BaCd2Sb2 (P-3m1, No. 164), (10-11) surface, 11.0 Å thin film by GGA-PBEsol => electron affinity 3.34 eV
rock-salt YN, (0 0 1) surface, 14.6 Å thin film by GGA-PBEsol => electron affinity 3.19 eV
ordered Al0.25Ga0.75N (Cm, No. 8), (0 1 0) surface, 4.7 Å thin film by LDA => electron affinity 4.28 eV
AlS, nanosheet by HSE => electron affinity 3.67 eV
TiSnS4, (110) thin film, thickness ≈ 8 Å, indices referred to the ordered cell, Se substituted for the outermost S by HSE => electron affinity 5.20 eV
MoSSe, neutral Se_S in a sheet, supercell size: 36 atoms by HSE (remark: doubtful) => electron affinity 3.62 eV
β-Ga2O3 (C2/m), (100) surface, 12.1 Å film by WC => electron affinity 5.18 eV; vs observed: electron affinity 4 eV (single crystal, (100) face, photoemission spectroscopy)
W2SSe3 (Pmn21), sheet, 2 layers by r2SCAN+D3(BJ) (remark: doubtful) => electron affinity 4.14 eV
Y2ScAlO6, (11-20) thin film, thickness ~8 Å, Se replacing the outermost O atoms by r²SCAN => electron affinity 4.14 eV
NaI (Fm-3m), (110) surface, 6.8 Å film by GGA-PBEsol => electron affinity 2.43 eV; vs observed: NaI (Fm-3m): electron affinity 1.5 eV
BiSbBr6 (R3), sheet, 3 layers by PBE+D3(BJ) => electron affinity 4.24 eV
WSe2, neutral W_Se in a sheet, supercell size: 36 atoms by HSE (remark: doubtful) => electron affinity 4.12 eV
ordered In0.75Ga0.25Te0.25Se0.75 (Cm, No. 8), nanosheet, 1-layer-thick film by PBE+D3 (remark: doubtful) => electron affinity 4.40 eV
GeTiO4 (P-421m), (100) surface, 9.1 Å film by rSCAN => electron affinity 5.85 eV
rhombohedral NaNbO3 (R3c, No. 161), (11-20) surface, 5.5 Å thin film by GGA-PBEsol => electron affinity 2.47 eV
ordered Mg0.8Zn0.2O (C2/m, No. 12), (1 0 0) surface, 8.6 Å thin film by r²SCAN => electron affinity 4.00 eV
ordered Zr0.5Ti0.5O2 (Pc, No. 7), (0 1 0) surface, 5.0 Å thin film by GGA-PBE => electron affinity 4.38 eV
CdCl2 (R-3m, No. 166), nanosheet, 4L by revPBE+D3(BJ) => electron affinity 4.14 eV
PbTe (P6_3/mmc, No. 194), (0 1 0) surface, 15.5 Å thin film by GGA-PBEsol => electron affinity 4.35 eV; vs observed: PbTe (cubic, Fm-3m): electron affinity 4.6 eV (298 K)
PbSn4Se5 (I4/mmm, No. 139), (1 1 0) surface, 6.0 Å thin film by rVV10 => electron affinity 3.42 eV
Cs2Se3 (Cmc21), (100) surface, 12.2 Å film by GGA-PBE => electron affinity 3.51 eV
pyrite-type ZnSe2, (1 1 0) surface, 6.7 Å thin film by GGA-PBE => electron affinity 4.34 eV
HfO2 (P42/nmc), (100) surface, 3.5 Å film by HSE06@PBE => electron affinity 1.60 eV; vs observed: HfO2 (phase not stated): electron affinity 2.5 eV
α-quartz SiO2, (0001) surface, 10.9 Å thin film by GGA-PBEsol => electron affinity 4.65 eV; vs observed: SiO2 (phase not stated): electron affinity 0.9 eV
rock-salt CaS (Fm-3m, No. 225), (0 0 1) surface, 14.1 Å thin film by GGA-PBEsol => electron affinity 2.59 eV
ordered ZnSe0.5S0.5 (P3m1, No. 156), (11-20) surface, 9.7 Å thin film by PBE0+D3(BJ)-ATM => electron affinity 2.88 eV
ordered Hf0.5Zr0.5O2 (P2_1, No. 4), (0 0 1) surface, 5.3 Å thin film by HSE06@PBE => electron affinity 1.36 eV
CuGaSTe (R3m), (11-20) surface, 6.0 Å film by HSE => electron affinity 4.47 eV
1T-PtSSe, nanosheet, 3L by MS2 (remark: doubtful) => electron affinity 5.69 eV
BaSrCuO2Br (R3m), (11-20) surface, 4.1 Å film by LDA => electron affinity 1.76 eV
ordered Sn0.5Ge0.5Te (Cm, No. 8), (0 1 0) surface, 10.7 Å thin film by GGA-PBEsol => electron affinity 4.19 eV
Sn3SSe5 (P31m), sheet, 2 layers by r2SCAN+rVV10 (remark: doubtful) => electron affinity 5.36 eV